Compound & Space group & System & Functional & Remark & Result & experiment \\
\hline
h-ScN & - & - & PET-OMAD-S (machine-learned potential) & - & volume per atom 13.1 Å³/atom & ScN (Fm-3m): volume = 11.39 Å³/atom (diffraction) \\
SiGe & P2₁/m, monoclinic & ε_biax = -1% in the (001) plane & Tersoff (force field) & without LO-TO splitting & highest phonon wavenumber at q = 0 (without LO–TO splitting) 524 cm-1 & Si0.5Ge0.5 (diamond-type random alloy, Fd-3m): highest zone-centre phonon = 490 cm⁻¹ (film, 300 K, Raman scattering) \\
AlBN₂ & P3m1, trigonal & - & PBE & - & lattice parameter a 2.871 angstrom; unit-cell edge length c 4.688 angstrom; density ρ 3.265 g/cm³; mean nearest-neighbour (NN) spacing 1.649 angstrom; smallest first-neighbour distance of nitrogen 1.522 angstrom; maximum distance from N to its first-shell neighbors 1.900 angstrom & - \\
Fe₂CoPd intermetallic & I4/mmm, tetragonal & - & PBE & - & magnetic moment per atom 1.85 μB per atom & - \\
YScAuGa intermetallic & P-43m, cubic & - & PET-OMAD-S (machine-learned potential) & - & bulk modulus K 83 GPa & - \\
YAlN2 & P3m1 & - & PBEsol & - & hole effective mass mh* harmonically averaged over directions 1.904 m0 & - \\
HfCo3Al2 & P6/mmm & - & PBE & - & calculated bandgap 0.00 eV & - \\
In8SeSTe6 & Cmm2 & - & PET-OMat-S (machine-learned potential) & - & lowest Γ-point phonon frequency excluding acoustic modes (imaginary reported as negative) -30.45 cm-1 & - \\
tantalum oxide Ta₂O₅ & Cmmm, orthorhombic & - & PET-OMat-S+D3(BJ) (machine-learned potential) & - & volume per atom 14.0 Å³/atom & Ta2O5 (Pmmm): volume = 12.73 Å³/atom (diffraction) \\
ruthenium nickel silicide RuNiSi₄ & P4/mmm, tetragonal & - & SevenNet-0 (machine-learned potential) & - & lowest Γ-point phonon frequency excluding acoustic modes (imaginary reported as negative) 57.14 cm-1 & - \\
niobium iron gallium carbide Nb₃Fe₃Ga₂C₂ & P-4m2, tetragonal & - & MACE-MPA-0 (machine-learned potential) & - & lowest Γ-point phonon frequency excluding acoustic modes (imaginary reported as negative) 78.88 cm-1 & - \\
6H-ZnSe & - & - & HSE06@PBE & - & calculated smallest direct gap 2.135 eV & ZnSe (F-43m): band gap = 2.7 eV (bulk) \\